{"compound": "wurtzite-derived Zn2PN3", "system": "Sb_N defect (next to 1 P), 1/18 substitution", "method": "r2SCAN+D3(BJ)", "computed largest Eg near the Fermi energy [eV]": 1.791, "computed highest occupied to lowest unoccupied eigenvalue gap [eV]": 1.791, "measured": "undoped Zn2PN3 (Cmc21): band gap 4.2 eV (powder, N K-edge X-ray emission and absorption spectroscopy)"}
{"compound": "Ca2LaNbO6", "space_group": "R3", "method": "rev-vdW-DF2", "computed largest Eg near the Fermi energy [eV]": 3.873, "computed highest occupied to lowest unoccupied eigenvalue gap [eV]": 3.873}
{"compound": "stannite-type Cu2ZnGeSe4", "system": "Al_Ge defect, 1/4 substitution", "method": "BEEF-vdW", "computed largest Eg near the Fermi energy [eV]": 0.285, "computed highest occupied to lowest unoccupied eigenvalue gap [eV]": 0.000, "measured": "undoped Cu2ZnGeSe4 (tetragonal): band gap 1.63 eV"}
{"compound": "CaAl2As2", "space_group": "R-3m", "system": "neutral Vac_Ca defect, 65-atom host supercell", "method": "r2SCAN+D4", "computed largest Eg near the Fermi energy [eV]": 0.492, "computed highest occupied to lowest unoccupied eigenvalue gap [eV]": 0.000}
{"compound": "Ba2SnTe3", "space_group": "P-3m1", "system": "neutral Sn vacancy, 24-atom cell", "method": "HSE06 hybrid DFT", "computed largest Eg near the Fermi energy [eV]": 1.525, "computed highest occupied to lowest unoccupied eigenvalue gap [eV]": 0.000, "net μ_spin per cell [μB]": 2, "maximum site-projected spin moment [μB]": 0.140}
{"compound": "MgCd3Sn2O6", "space_group": "Pm", "system": "neutral Cd_Sn defect (site 2 of 2), 24-atom host supercell", "method": "HSE06+D3", "computed largest Eg near the Fermi energy [eV]": 1.371, "computed highest occupied to lowest unoccupied eigenvalue gap [eV]": 1.371}
{"compound": "GdH2O2Cl", "space_group": "P2_1/m", "system": "neutral Vac_Gd defect, 24-atom host supercell", "method": "DD-r2SCANH", "remark": "doubtful", "computed largest Eg near the Fermi energy [eV]": 3.943}
{"compound": "KLi2LuSb2", "space_group": "P-3m1", "system": "Mg substituting for Li, 1 in 18", "method": "HSE06 hybrid DFT", "computed largest Eg near the Fermi energy [eV]": 1.077, "computed highest occupied to lowest unoccupied eigenvalue gap [eV]": 0.000}
{"compound": "Cs2CaCd2O4", "space_group": "C2/m", "system": "S_O defect (6-fold site), 1/12 substitution", "method": "DFT (PBEsol)", "computed largest Eg near the Fermi energy [eV]": 1.435, "computed highest occupied to lowest unoccupied eigenvalue gap [eV]": 1.435}
{"compound": "Ti3SeO8", "space_group": "P1", "method": "DFT (PBEsol)", "computed largest Eg near the Fermi energy [eV]": 2.512, "computed highest occupied to lowest unoccupied eigenvalue gap [eV]": 2.512}
{"compound": "zinc blende ZnTe", "system": "Hf_Zn defect, 25% Hf doping", "method": "DFT-LDA", "remark": "doubtful: the moment doesn't fit the electron count, so bands are partly filled on this k-mesh", "computed largest Eg near the Fermi energy [eV]": 1.623, "computed highest occupied to lowest unoccupied eigenvalue gap [eV]": 0.000, "measured": "undoped ZnTe (zinc blende, F-43m): band gap 2.25 eV"}
{"compound": "MgScInS4", "space_group": "Imma", "system": "Cr_Sc defect, 1/4 substitution", "method": "HSE06 hybrid DFT", "computed largest Eg near the Fermi energy [eV]": 1.701, "computed highest occupied to lowest unoccupied eigenvalue gap [eV]": 1.701, "net μ_spin per cell [μB]": 3, "maximum site-projected spin moment [μB]": 2.981}